Simulation summary

At the r²SCAN+rVV10 level, a sheet of Sc2Te3 in R-3m (3 layers) shows an electron affinity χ of 5.0 eV.

At the GGA-PBE level, a (110) film of LiAl (about 11 Å thick, with Ag for the outermost Li) shows a mean nearest-neighbour (NN) spacing of 2.717 Å, a thickness excluding van der Waals radii of 9.268 Å and a shortest interatomic distance between a substituted site and the remainder of the film of 2.668 Å.

At the GGA-PBE level, a neutral As vacancy in Al2AsSb in R3m (28-atom cell) (remark: doubtful: the moment doesn't fit the electron count, so bands are partly filled on this k-mesh) shows a net magnetic moment of the simulation cell (spin only) of 0.529 Bohr magnetons and a largest local magnetic moment (spin contribution) of 0.031 Bohr magnetons.

At the GGA-PBE level, the (100) surface of Ni2GaSb in Pmn21 (5.5 Å film) shows an electron work function of 4.6 eV.

At the GGA-PBE level, the (001) surface plane of ordered Hf$_{0.5}$Ti$_{0.5}$O$_2$ in #13 (5.1 Å thick) shows a surface energy σ of 1.0 J m-2.

At the GGA-PBE level, the (001) surface of CaWO4 in I41/a (11.5 Å film) shows a calculated VBM–CBM gap of 3.9 eV.

At the EAM (force field) level, the (001) surface plane of AlCu$_3$ in #59 (9.0 Å thick) shows a surface energy σ of 1.3 J m-2.

At the r²SCAN+rVV10 level, a sheet of 1T-HfSe2 in P-3m1 (3 layers) shows a calculated E$_g$ (direct) of 1.718 eV. Measurements on bulk HfSe2 (1T, P-3m1) find a smallest direct gap of 2.02 eV (reflectivity).

At the HSE level, ordered In$_{0.25}$Ga$_{0.75}$N in #8 shows a calculated VBM–CBM gap of 2.1 eV. As measured, In0.25Ga0.75N (alloy, P63mc) has a band gap of 2.55 eV (film, 105 nm, 295 K, optical transmission).

According to GGA-PBEsol, HgMg$_4$SSe$_4$ in #8 has a calculated VBM–CBM gap of 0.8 eV.

At the GGA-PBE level, the (11-20) surface plane of AgCrS$_2$ (silver chromium disulfide) in #160 (5.2 Å thick) shows an electron work function of 5.0 eV.

According to MS2, HfZr2W3N6 in P3 has a cell volume per atom of 12 Å^3/atom.

At the GGA-PBEsol level, Sc2PtCdZn2 in Amm2 shows a formation energy from the elements of -0.6 eV per atom.

According to GGA-PBEsol, the (100) surface plane of AlIn$_2$Cu$_3$O$_6$ in #12 (5.1 Å thick) has a surface energy σ of 1.3 J m-2.

According to r²SCAN, Bi substituting for Nb (next to 6 S) in NbSSe in P-6m2 (1 in 8) (remark: doubtful: it includes the strain energy of another functional's geometry) has a substitutional energy of 4.0 eV.

According to LAK, the neutral hydrogen interstitial in ZrN (zirconium nitride) in #194 (biaxially strained by +0.8% in the (0001) plane, supercell of 36 atoms, zirconium-rich) (remark: doubtful: it includes the strain energy of another functional's geometry) has a ΔE$_f$ of 0.6 eV.

At the GGA-PBE level, InGa2Al2SbAs4 in Cm shows a mixing energy relative to InGa$_2$Al$_2$Sb$_5$ and InGa$_2$Al$_2$As$_5$ in the Cm structure of 12.48 meV/atom.

At the HSE06@PBE level, a neutral vacant carbon site in PdNa$_2$C$_2$ in #164 (30-site supercell) shows a calculated width of the largest electronic gap close to E$_F$ of 1.092 eV, a calculated E$_{LUMO}$ − E$_{HOMO}$ of 1.092 eV, a net magnetic moment of the simulation cell (spin only) of 1.999 Bohr magnetons and a largest local magnetic moment (spin contribution) of 0.296 Bohr magnetons. Measurements on undoped PdNa2C2 (P-3m1) find a smallest direct gap of 2.09 eV (powder, diffuse reflectance).

At the HSE06@PBE level, the (001) surface plane of rock-salt silver chloride in #225 (14.0 Å thick) shows a calculated E$_g$ (direct) of 3.830 eV. Experiment gives bulk AgCl (Fm-3m) a smallest direct gap of 5.15 eV.

According to HSE06@PBE, the (110) surface plane of SnPbTe$_2$ in #123 (9.7 Å thick) has an ionisation energy of 4.4 eV.

At the SevenNet-l3i5 (machine-learned potential) level, Pb2ZrTiO6 in Pmm2 shows a cell volume per atom of 14 Å^3/atom.

According to LDA, the (001) surface plane of rock-salt yttrium nitride (7.3 Å thick) has an ionisation energy of 3.5 eV.

According to LDA, oxygen on the nitrogen site in Ga$_2$NP in #115 (sublattice concentration 1/8) has a lattice constant a of 3.516 Å, a length of lattice vector c of 4.884 Å, an average nearest-neighbor distance at the 4-coordinate dopant site of 2.125 Å and a relative variation of the volume per atom of 0.680 %.

At the MACE-MPA-0 (machine-learned potential) level, InScYN$_3$ in #47 shows an arithmetic mean of the Voigt and Reuss shear moduli of 116.7 GPa, an E$_{VRH}$ of 286.9 GPa, a highest phonon frequency at q = 0 for the cell used in the calculation of 578.6 cm⁻¹, a mixing energy relative to Sc$_2$InN$_3$ and Y$_2$InN$_3$ in the Pmmm structure of 19.32 meV/atom, a ν$_{VRH}$ of 0.229 and a longitudinal acoustic velocity (polycrystalline average) of 7.353 km s⁻¹.